Simulation summary

formula; space group; case; functional; result; observed
PtThSe; P4/nmm; -; r2SCAN meta-GGA; "density 11.94 g/cm3; ΔE vs. competing phases 33 meV per atom; cohesive energy per atom 6.36 eV per atom; density of states at the Fermi energy 0.35 per eV per atom"; -
CoMnF4; P4/mmm; -; r²SCAN+U; average volume per atom 10.9 Å^3/atom; -
ordered Rb0.5K0.5IO3; R3; -; r2SCAN meta-GGA; magnetization M 0.00 μB/atom; -
HgAsO3; P-31m; -; HSE06 hybrid DFT; ε(0) 11.8; -
Ni4Zn3Ge; Im-3m; -; r2SCAN meta-GGA; a* minus b* in the CIE L*a*b* colour space -21; -
Mg2InB2; P63/mmc; -; r2SCAN meta-GGA; "lowest principal plasma energy 3.88 eV; α_sol (flat surface) 24 %; −ε1/ε2 at 633 nm 1.14; reflectivity R(λ = 633 nm) 69 %; luminous transmittance in daylight (10 nm film) 37 %"; -
Ag2Se; Cmcm; -; r²SCAN+rVV10; average volume per atom 20.4 Å^3/atom; Ag2Se (P212121): volume = 19.80 Å³/atom (diffraction)
HgPtO2; R-3m; -; optB86b-vdW; E_form -0.42 eV per atom; -
SrBi2O6; P-31m; -; r2SCAN meta-GGA; ion-clamped dielectric constant (r²SCAN) 4.05; -
LiTiON; Pbcm; no spin; r2SCAN meta-GGA; E_form -2.22 eV per atom; -
TeO2; P21/c; -; HSE06 hybrid DFT; calculated VBM–CBM gap 3.49 eV; TeO2 (amorphous): optical gap = 3.79 eV (UV optical absorption)
double perovskite BaHoCo2O5; P4/mmm; -; r2SCAN meta-GGA; average volume per atom 12.4 Å^3/atom; -